DFT results

compound, space group, system, experiment, method, remark, resistivity from phonons at 300 K (in the basal plane) [μΩ cm], resistivity from phonons at 300 K (along c) [μΩ cm], electron-phonon coupling constant λ, electrons' mean free path at 300 K [nm]
Hf3BC3, P4/mmm, -, -, DFT (r2SCAN), -, 22.06, 33.78, 0.536, 10.37
Sc₂PN, R-3m, -, -, DFT (r2SCAN), -, 22.07, 36.66, 0.228, 13.62
Sc₃Ru₂Ni, P4/mmm, -, -, DFT (r2SCAN), -, 7.802, 5.535, 0.122, 23.36
AuCu₂SiS₄, I-42m, -, -, DFT (r2SCAN), -, 111.2, 174.5, 0.516, 2.074
TaV, P4/nmm, 2 + 2 superlattice, "Ta0.5V0.5 (alloy, Im-3m): electron–phonon coupling constant = 0.558 (by McMillan's formula, McMillan formula)", DFT (r2SCAN), doubtful, 34.68, 45.92, 1.619, 1.420
Ru₂AgNi, P4mm, -, -, DFT (r2SCAN), -, 14.10, 24.23, 0.531, 5.434
CaCu₂Si, R-3m, -, -, DFT (r2SCAN), -, 12.83, 53.40, 0.452, 8.782
Sc₃PtZn₂, P-3m1, -, -, DFT (r2SCAN), -, 37.77, 52.74, 0.545, 3.465
SrPtGe₂, R-3m, -, -, DFT (r2SCAN), -, 23.28, 40.22, 0.602, 7.946
AlZrSiN, P63mc, on the lattice of AlTiSiN, -, DFT (PBEsol), -, 34.57, 89.21, 0.875, 2.745
PtCd₅, P-62m, in the unit cell of PtAg₅, -, DFT (r2SCAN), -, 4.608, 3.964, 0.212, 24.22
RuIrCu, P4/nmm, -, -, DFT (r2SCAN), -, 13.46, 24.21, 0.572, 5.559